Calculated properties

Q: What does PBE give for MnIrSi in #62?
A: The cell volume per atom is 14.1 A^3/atom.

Task: estimate the r2SCAN+rVV10 result for LiAuCl₂ in #72.
Answer: cell volume per atom 21.7 A^3/atom

Task: estimate the PBE result for Co in #164.
Answer: cell volume per atom 10.9 A^3/atom
When Co (Fm-3m) is measured, the volume is 11.17 Å³/atom (diffraction).

Q: What does r2SCAN give for Pu₅Nb₂O₁₂ in #12?
A: The cell volume per atom is 14.4 A^3/atom.

Q: What does PBE give for LiNi₂F₅ in #2?
A: The cell volume per atom is 11.2 A^3/atom.

Task: estimate the PBE result for Tl2NiVF6 in I4/mmm.
Answer: cell volume per atom 15.2 A^3/atom

Task: estimate the r2SCAN+rVV10 result for Hg₄OF₂ in #122.
Answer: cell volume per atom 20.2 A^3/atom

Task: estimate the r2SCAN+rVV10 result for Tl₃InAs₂ in #2 (spin-unpolarized).
Answer: cell volume per atom 28.8 A^3/atom